Tc3Ge3As4 in Im-3m by r2SCAN+rVV10 => ρ 8.11 g/cc, E_coh per atom 4.62 eV atom⁻¹, density of states at the Fermi energy 0.266 per eV per atom
AgP₃H₆ in I2₁2₁2₁ by HSE06 => theoretical smallest valence-to-conduction band separation at the same k-point 2.88 eV
Ba₃Si₄H₂ in P4₂/mnm by r2SCAN => ε_elec from r2SCAN 9.31
FeOHF in Pnma by r2SCAN+U => ΔHf -1.75 eV atom⁻¹
RbCsO in Pnma by r2SCAN+rVV10 => magnetic moment 0.00 μ_B/atom
Ir₂OsV₂Ta₃ in Pmm2 by r2SCAN => magnetic moment 0.00 μ_B/atom
Sn₄Ni₅Hf₄ in R3m by PBEsol => volume 17.3 Å³/atom
BaFe₂O₄ (barium monoferrite) in Pmna by r2SCAN+U => maximum magnetic moment on an individual atom 3.66 Bohr magnetons, μ_0M_s 0.00 T, energy by which FM order is favored over the best competing order -286 meV per magnetic atom; vs expt.: BaFe2O4 (gamma, stuffed tridymite, orthorhombic Cmc2_1, Cmc21): ordered moment 3.74 μB (for Fe, 300 K, neutron powder diffraction)
OsO₅P in C2/c by r2SCAN => ρ 5.80 g/cc, E_compound − E_competing phases -37 meV/atom, E_coh per atom 5.37 eV atom⁻¹
OsAl in Pm-3m by PBE => volume 13.8 Å³/atom
Pa₂CoO₆ in P3̄m1 by r2SCAN+U => volume 12.4 Å³/atom
Hg2PtI6 in P-1 by vdW-DF3-opt2 => ρ 6.91 g/cc, E_compound − E_competing phases 35 meV/atom
NaLa2VO6 in P21/c, no spin by r2SCAN => volume 12.8 Å³/atom
M-type lutetium orthotantalate by PBEsol, at the ground state's structure => predicted Ce³⁺ 5d level position below the host CBM 0.06 eV
Rh₄Mn₃Sb₃ in P3̄m1 by r2SCAN+rVV10 => ρ 9.03 g/cc, E_compound − E_competing phases -4 meV/atom, E_coh per atom 4.72 eV atom⁻¹, density of states at the Fermi energy 0.35 per eV per atom
Cd₂BaP₂ in P3̄m1 by an optimally tuned hybrid with spin-orbit coupling => theoretical energy band gap 1.47 eV; vs expt.: band gap 1.46 eV (powder, photoluminescence)
NaPF₆ (sodium hexafluorophosphate) in P2₁/c by HSE06 => theoretical energy band gap 10.07 eV
CuAsF₇ in Imma by PBE => magnetic moment 0.00 μ_B/atom
anti-NiAs-type rhodium monoboride by r2SCAN => shear modulus G 114 GPa, Young's modulus 302 GPa
Ga₂MgAs₂ in R3̄m by r2SCAN+rVV10 => ρ 4.97 g/cc, E_compound − E_competing phases 74 meV/atom, E_coh per atom 3.22 eV atom⁻¹, density of states at the Fermi energy 0.064 per eV per atom
Cu₃Li₅S₄ in Pm by PBEsol => PBEsol thermal expansion mode cancellation ratio −α_neg/α_pos at room temperature 0.0 %
Ni₂LaB₂ in I4/mmm by PBE => shear modulus G 48 GPa, Young's modulus 127 GPa
NiMg₂La in Cmcm by PBE => shear modulus G 22 GPa, Young's modulus 57 GPa
Cd₂AgPd in P4/mmm by r2SCAN => ΔHf -0.26 eV atom⁻¹
WSr₂O₅ in C2/m by r2SCAN => theoretical smallest valence-to-conduction band separation at the same k-point 3.06 eV; vs expt.: WSr2O5 (Pna21): band gap 4.0 eV (powder, UV-vis diffuse reflectance)
BeCr₂B₆ in P6/mmm, without spin polarization by r2SCAN => ΔHf -0.12 eV atom⁻¹
TcVAc₂O₆ in P2₁/c by r2SCAN => volume 13.0 Å³/atom
Ta₄MgH₆ in P1̄ by r2SCAN => volume 9.6 Å³/atom
Mg₅TeSe₃S in P1 by r2SCAN+rVV10 => volume 26.6 Å³/atom
Os₃YB₂ in P6/mmm by PBE => volume 13.5 Å³/atom
Ga₃FeO₆ in Pm by r2SCAN => volume 11.2 Å³/atom
Zr₂HfSe₄S₂ in P3̄m1 by HSE06 => theoretical smallest valence-to-conduction band separation at the same k-point 1.80 eV